Computed values

crystal, space group, measured, method, compression modulus [GPa]
Hg₂TeS, P4̄m2, -, r2SCAN, 48
BaSr, Pm3̄m, -, r2SCAN, 10
La₈Sn₅Pb, I4̄, -, MACE-MPA-0 (machine-learned potential), 37
EuAlGa₃, I4mm, -, PET-OMat-S (machine-learned potential), 56
ScAlO₃, R3̄, "ScAlO3 (orthorhombic perovskite, Pnma): bulk modulus = 218 GPa (298 K)", MACE-MPA-0 (machine-learned potential), 196
CoAl₂, P2/m, -, MACE-MPA-0 (machine-learned potential), 141
TaRuO₄, Pmmm, -, SevenNet-0 (machine-learned potential), 233
InTe-II, -, bulk modulus = 69.7 GPa (6-coordinate), PBEsol, 49
ZnAgZr₄, Cmmm, -, PET-OMAD-S (machine-learned potential), 97
Mn2CoNiP2, Pmn21, -, MACE-MPA-0 (machine-learned potential), 130
WMoAl₁₀, P312, -, PBEsol, 130
Sc2InAlN4, Cm, -, PBE, 193
OsFeNi2B4, Pm, -, PET-OMat-S (machine-learned potential), 272
CsRbTi4C2P2, I4mm, -, PET-OMat-S (machine-learned potential), 47
RuRh₂CoAl₄, P4mm, -, PET-OMat-S (machine-learned potential), 186
Ni2Cu3, C2/m, -, PBE, 167
PdAuSn₈, C222, -, PET-OMat-S (machine-learned potential), 50
ScSn₂SbTe₅, P3m1, -, rVV10, 39
Ta₈B₃C, P422, -, PBEsol, 271
TiCrN₂, P4/mmm, -, PET-OMat-S (machine-learned potential), 214
Bi₈Te₃Se₃, C2/m, -, PET-OMAD-S+D3(BJ) (machine-learned potential), 48
HfTa₂C₃, I4/mmm, -, PET-OMAD-S (machine-learned potential), 281
GaAl₅AsP₅, Cm, -, PET-OMat-S (machine-learned potential), 80
HfSnGeSiO₈, Imm2, -, MACE-MPA-0 (machine-learned potential), 195
Mg₄Cu₃AuSn₄, P4̄3m, -, PET-MAD-S 1.6 (machine-learned potential), 69
PtPdGe₂, Pmc2₁, -, PET-OMat-S (machine-learned potential), 132
sphalerite (ZnS), -, bulk modulus = 77.1 GPa, PBEsol+D3, 99
Sn₂CdZnO₄, P4/mmm, -, MACE-MPA-0 (machine-learned potential), 103
Cd₂Ti₃O₈, R3̄m, -, MACE-MPA-0 (machine-learned potential), 135
Y₂Sc₂InGaN₆, C2, -, MACE-MPA-0 (machine-learned potential), 135
WMoSi₄, C2/m, -, MACE-MPA-0 (machine-learned potential), 278
CrW₃, Fm3̄m, -, PET-OMat-S (machine-learned potential), 271